Calculated properties

We ran HSE06@PBE on KRhO2 [R-3m] and found that its computed VBM–CBM gap is 3.09 eV. When zinc-blende gallium(III) phosphide is calculated with PBEsol, the cell volume per atom is 20.1 A^3/atom. Measurements on it find a volume of 20.24 Å³/atom (diffraction). When NaCl-type caesium fluoride is calculated with PBEsol (remark: without LO-TO splitting), the top zone-centre optical mode is 119 1/cm. In the lab, CsF (Fm-3m) shows a highest zone-centre phonon of 127 cm⁻¹ (film, far-infrared transmission). When α-titanium (at 9 GPa) is calculated with RPBE, the in-plane ρλ product is 12.40 10⁻¹⁶ Ω m² and the c-axis resistivity–mean free path product is 9.679 10⁻¹⁶ Ω m². When L12 Pt3Sn (at 9 GPa) is calculated with PBEsol, the c44 is 96.55 GPa, the Poisson's ratio νH in the Hill approximation is 0.366, the polycrystalline longitudinal sound velocity is 4.538 km/s, the transverse elastic wave velocity in the polycrystal is 2.088 km/s and the elastic Debye temperature θD is 280.8 K. We ran EAM (force field) on rhombohedral AgCuAl2 [No. 160] (remark: doubtful: it relaxed to a cell whose proportions differ from the given one's by over 8%) and found that its Hill-averaged shear modulus GH is 35.23 GPa, its modulus of elasticity (Hill average) is 95.47 GPa, its c11 is 166.3 GPa, its c12 is 88.63 GPa, its c13 is 78.34 GPa and its c33 is 165.0 GPa. We ran PBEsol on β-LiAl [Fd-3m] (at 10 GPa) and found that its lattice constant a is 6.011 Å, its ρ is 2.074 g/cm^3, its mean NN distance is 2.603 Å, its min. Al–1NN distance is 2.603 Å, its longest Al bond length in the first coordination shell is 2.603 Å and its relative volume change is -13.93 %. Experimentally, LiAl (δ (B32), Fd-3m) at ambient pressure has a = 6.38 Å. Experimentally, LiAl (δ, cubic, Fd-3m) at ambient pressure has a density of 1.725 g/cm³. We ran PBE on AlInP2 [P-4m2] and found that its transverse elastic wave velocity in the polycrystal is 3.259 km/s and its elastic Debye temperature θD is 377.4 K.